ScTaO4 (Pc, monoclinic), N_{O} center (site 1 of 4), with 12.5% nitrogen / r2SCAN meta-GGA (remark: doubtful: two programs disagree under PBEsol) / largest spin moment on one atom 0.546 μB
CrF2 (P21/c, monoclinic) / DFT (PBE) / largest spin moment on one atom 3.736 μB [measured: ordered moment 4 μB (distorted rutile, for Cr)]
Sc2MnSe4 (Fd-3m, cubic) / DFT (PBE) / largest spin moment on one atom 4.235 μB [measured: ordered moment 3.57 μB (for Mn, 1.25 K, neutron powder diffraction)]
CdMnZnTe3 (Imm2, orthorhombic) / DFT-LDA / largest spin moment on one atom 4.552 μB
O3-type NaCrS2 / DFT-LDA / largest spin moment on one atom 2.739 μB [measured: ordered moment 2.48 μB (for Cr, powder neutron diffraction)]
anatase TiO2, N_{O} center, 5% N-doped, under +2.4% (001) epitaxial strain / DFT (PBE) (remark: doubtful) / largest spin moment on one atom 0.543 μB
K2MgMnF6 (C2/m), (110) surface, 9.3 Å film / DFT (PBE) / largest spin moment on one atom 4.131 μB
NaVO2 (C2/m, monoclinic), v_{O}^{×} center, +1.5% biaxial strain in the (001) plane (hexagonal {0001}), 36-atom supercell / DFT (PBEsol) (remark: not the ground state) / largest spin moment on one atom 1.514 μB
Co2AlO4 (Imma, orthorhombic) / DFT (PBEsol) / largest spin moment on one atom 2.352 μB
FeBr3 (R-3) / r2SCAN+rVV10 / largest spin moment on one atom 3.907 μB [measured: ordered moment 4.9 μB (single crystal, for Fe, 4.8 K, single-crystal neutron diffraction)]
CdZnSiO4 (I212121, orthorhombic), Al_{Si} center, on 1 of 4 sublattice sites / PBE+D3 / largest spin moment on one atom 0.181 μB
double perovskite Ba2ZnWO6, W_{Zn}^{×} center, calculated in a cell of 40 atoms / DFT (PBEsol) (remark: doubtful: two programs disagree under PBEsol) / largest spin moment on one atom 0.950 μB
KTiSe2 (R3m) / HSE06 hybrid DFT / largest spin moment on one atom 0.878 μB
B4NP3 (Pmm2, orthorhombic), V_{P}^{×} center (site 2 of 2), calculated in a cell of 32 atoms / DFT (PBE) / largest spin moment on one atom 0.090 μB
GdInN2 (R-3m, rhombohedral), (11-20) face, 5.2 Å thick film / DFT (PBE) / largest spin moment on one atom 6.759 μB
LiNiO2 (C2/m, monoclinic), (100) face, 9.5 Å thick film / DFT (PBEsol) / largest spin moment on one atom 0.709 μB
rutile MoO2, (100) face, 9.3 Å thick film / DFT (PBE) / largest spin moment on one atom 1.791 μB
CuCrS2 (R3m), (11-20) surface, 6.9 Å film / DFT (PBE) / largest spin moment on one atom 2.811 μB
LiFeF3 (P213, cubic) / DFT (PBEsol) / largest spin moment on one atom 3.651 μB
willemite-II Si3N4 (I-43d), C substituting for N, 1 in 16 / DFT (PBE) (remark: doubtful) / largest spin moment on one atom 0.222 μB
CrF3 (R-3c), Co substituting for Cr, 1 in 8 / DFT (PBEsol) / largest spin moment on one atom 2.365 μB
L21 NbFe2Al, Nb_{Al}^{×} center, calculated in a cell of 32 atoms / optB86b-vdW / largest spin moment on one atom 0.007 μB
ZnSnO3 (R32, rhombohedral), N_{O} center (site 2 of 2), on 1 of 24 sublattice sites / DFT (PBE) (remark: doubtful) / largest spin moment on one atom 0.474 μB
MnVO4 (Cmmm, orthorhombic), (100) face, 9.5 Å thick film / DFT (PBE) (remark: doubtful) / largest spin moment on one atom 3.054 μB